[HSE06] mohite (dicopper tin trisulfide): theoretical minimum direct band gap = 0.77 eV
[revPBE] Na2Be4(B2O5)(BO3)2 (space group P1): theoretical minimum direct band gap = 5.10 eV
[HSE06+D3] RbPb2Br5 (space group No. 140): theoretical minimum direct band gap = 3.92 eV; vs measured: optical gap 3.36 eV (tetragonal (NH4)Pb2Br5 type, powder, 300 K, diffuse reflectance UV-Vis)
[LC-ωPBE] vacancy-ordered double perovskite Cs2SnBr6 (space group Fm-3m), on the r2SCAN+rVV10 structure: theoretical minimum direct band gap = 7.32 eV
[HSE06+D3] orthorhombic perovskite barium zirconium sulfide: theoretical minimum direct band gap = 1.76 eV; vs measured: band gap 1.81 eV (distorted perovskite, ceramic, 300 K, photoluminescence)
[HSE06] Mg2GeSe4 (space group No. 62): theoretical minimum direct band gap = 2.60 eV; vs measured: band gap 2.02 eV (orthorhombic, single crystal)
[HSE06 with spin-orbit coupling] chalcopyrite AgInS2 (space group I-42d), on the r2SCAN structure: theoretical minimum direct band gap = 1.46 eV; vs measured: band gap 1.87 eV (chalcopyrite, direct)
[PBE+D3] BaHo2ZnO5 (space group No. 62) (remark: 4f levels left out): theoretical minimum direct band gap = 3.12 eV